With TPSS, we obtain for HfAl5 (Cmmm) a cell volume per atom of 17 Å³/atom.
Calculations on AlTa (P6₃/mmc) with MACE-MPA-0 (machine-learned potential) yield a cell volume per atom of 17 Å³/atom.
In experiments on CdGa2S4 (I-4), the volume is 22.37 Å³/atom (diffraction). With MACE-MPA-0 (machine-learned potential), we obtain for defect chalcopyrite CdGa2S4 (I-4) a cell volume per atom of 24 Å³/atom.
With HSE06, we obtain for HfRuPdGa (I-4m2) a cell volume per atom of 16 Å³/atom.